First-principles data

When ordered Sc0.5In0.5N (P-6m2, #187) (+1.2% strain applied along the [0001] axis) is calculated with DFT-PBE, the energy relative to the unstrained cell is 0.938 meV/atom and the uniaxial stress, positive in tension is 1.840 GPa. We ran DFT (LDA) on RbAuSe (Cmcm) (+4.5% biaxial strain in the (001) plane) and found that its energy relative to the unstrained cell is 14.12 meV/atom and its mean in-plane stress, positive in tension is 1.547 GPa. When ordered Cd0.5Zn0.5S (P63mc, #186) (under biaxial strain of -1% in the (10-10) plane) is calculated with DFT-PBEsol (remark: doubtful), the mean electronic relative permittivity is 6.219 and the long-wavelength refractive index (mean over directions) is 2.494. We ran DFT-PBE on an isolated sheet of ordered WS0.5Se1.5 (uniaxially strained in-plane by +3%, normal to a shortest lattice vector) (remark: doubtful) and found that its ionization potential is 5.12 eV. When FeSi-type RuSi (P213) is calculated with mBJ, the computed smallest direct gap is 0.372 eV. In the lab, RuSi (P213) shows a band gap of 0.26 eV (electrical transport). We ran WC on Ag2Au7BiSn2 (P3m1, #156) and found that its density of states within about 0.4 eV of the Fermi level is 0.276 states/eV per atom. We ran PET-OMAD-S (machine-learned potential) on GeN4SiSn (Pm, #6) (under biaxial strain of +1% in the (001) plane) and found that its energy relative to the unstrained cell is 2.124 meV/atom and its mean in-plane stress, positive in tension is 2.627 GPa. When Ca2Bi2Se5 (P-3m1) is calculated with r²SCAN+rVV10, the hole mass (harmonic mean over directions) is 0.399 m_e. We ran DFT-PBE on Cr2NCl (P3m1) (remark: doubtful) and found that its density of states within about 0.2 eV of the Fermi level is 1.070 states/eV per atom and its mean Fermi velocity is 1.455 10⁵ m/s. We ran DFT-PBEsol on SSe2Te3Zn6 (P3m1, #156) and found that its mean electron mass is 0.09 electron masses. We ran RPBE on Cs2F6NiTl (Fm-3m, #225) (pressure: 15 GPa) and found that its volume is 15.7 Å³ per atom. When ordered In0.25Al0.75P (Pm, #6) (pressure: 1 GPa) is calculated with GLLB-SC, the hole mass (harmonic mean over directions) is 0.437 m_e. We ran MEAM (force field) on Fe5Ni (R-3m, #166) (ε_biax = +1.6% in the (11-20) plane, all other strains zero) and found that its energy relative to the unstrained cell is 6.133 meV/atom and its mean in-plane stress, positive in tension is 4.350 GPa. When Sc2GaPAs2 (P-6m2) is calculated with DFT-PBEsol, the volume is 24.6 Å³ per atom. We ran DFT-PBEsol on an isolated sheet of S2V (uniaxially strained in-plane by -1.5%, normal to a shortest lattice vector) and found that its work function is 5.97 eV. We ran DFT (r2SCAN) on Ba2O6PbRu (P4/mmm, #123) and found that its volume is 14.8 Å³ per atom. When MgO4SrV (I4mm, #107) is calculated with DFT-PBE, the density is 4.413 g/cm³, the mean distance to the nearest neighbour is 1.970 Å, the lattice constant a is 3.752 Å, the lattice constant c is 12.13 Å and the mean distance from the Mg site to its first shell of neighbours is 2.009 Å. When AlAsCd3Ni3 (Pmm2, #25) (pressure: 5 GPa) is calculated with DFT-PBE, the density of states within about 0.2 eV of the Fermi level is 0.382 states/eV per atom. When HfO6Sc2Sr (Imm2, #44) is calculated with DFT-PBEsol, the mean electron mass is 1.32 electron masses. We ran DFT (r2SCAN) on ordered InTe0.25Se0.5S0.25 (Fmm2, #42) (under biaxial strain of -3% in the (001) plane) and found that its energy relative to the unstrained cell is 10.45 meV/atom and its mean in-plane stress, positive in tension is -1.977 GPa. When CdPtH6 (R-3) is calculated with DFT-PBEsol (remark: doubtful), the hole mass (harmonic mean over directions) is 0.390 m_e. We ran SevenNet-l3i5 (machine-learned potential) on In4N3As (P3m1) and found that its energy of formation is 0.13 eV per atom. We ran PET-OMat-S (machine-learned potential) on O10RuV2W (Pmn21, #31) (under biaxial strain of +3% in the (001) plane) and found that its volume is 17.2 Å³ per atom. When NbZrO4 (P-4m2) (+1.2% biaxial strain in the (001) plane) is calculated with DFT-PBE, the energy relative to the unstrained cell is 5.484 meV/atom and the mean in-plane stress, positive in tension is 6.304 GPa. We ran DFT-PBE on Cd3S2Se (P3m1, #156) (under biaxial strain of -0.75% in the (0001) plane) and found that its hole mass (harmonic mean over directions) is 0.312 m_e, its energy relative to the unstrained cell is 0.928 meV/atom and its mean in-plane stress, positive in tension is -0.647 GPa. When FHfN (F-43m, #216) (-2.4% strain applied along the [111] axis) is calculated with hybrid DFT (HSE06), the computed smallest direct gap is 5.565 eV. When hexagonal Na3Sb (P63/mmc) is calculated with GW (G₀W₀@PBE), the computed smallest direct gap is 1.020 eV. As measured, Na3Sb (P63/mmc) has a band gap of 1.1 eV (hexagonal, n-type photocathode). When Ag5NiSn2 (Pmm2) (-2% uniaxial strain along [100]) is calculated with DFT (LDA) (remark: doubtful), the energy relative to the unstrained cell is 2.485 meV/atom. When NbO6SbSr2 (Amm2, #38) is calculated with MACE-MPA-0 (machine-learned potential), the energy of formation is -2.58 eV per atom. When ordered In0.8Al0.2Sb (R3m, #160) is calculated with DFT (r2SCAN), the volume is 34.0 Å³ per atom. When antifluorite Mg2Sn is calculated with r²SCAN+SOC, the bulk modulus is 46 GPa. In experiments on Mg2Sn (Fm-3m), the bulk modulus is 41.3 GPa (single crystal, from measured single-crystal elastic constants). When ordered W0.5Mo0.5N (P-3m1, #164) (+3% strain applied along the [1-100] axis) is calculated with DFT-PBEsol, the density of states within about 0.2 eV of the Fermi level is 0.445 states/eV per atom, the mean Fermi velocity is 7.187 10⁵ m/s, the energy relative to the unstrained cell is 13.49 meV/atom and the uniaxial stress, positive in tension is 14.56 GPa.